DFT results

Crystal, Symmetry, Case, Functional, Remark, Computed band gap Eg [eV], expt.
Hf2SnS6, C2/m, "sheet, 1 layer", PBE+D3(BJ), -, 1.08, -
La2ScLuO6, Pm, -, SCAN, -, 4.14, -
pyrite-type ZnS₂(001) slab, -, 12.0 Å thick film, PBE, -, 1.39, bulk ZnS2 (Pa-3): band gap = 2.7 eV
Cu3Sn, P63/mmc, "(0001) surface, 6.4 Å film", LDA, -, 0.00, "bulk Cu3Sn (Cmcm): band gap = 0 eV (metallic, no gap)"
rock-salt PbTe(110) slab, -, 4.6 Å thick film, HSE06@PBE, -, 1.63, "bulk PbTe (rock salt, Fm-3m): band gap = 0.32 eV (300 K, earlier experiment)"
Cu2CoO3, Pmmn, "(100) surface, 7.6 Å film", PBE, not the ground state, 0.00, "Cu2CoO3 (Pmmn): band gap = 1.34 eV (nanostructure, diffuse reflectance)"
IrWO₄(001) slab, #14, 10.4 Å thick film, PBEsol, -, 0.00, -
HfSbCl, P3m1, -, LDA, -, 0.00, -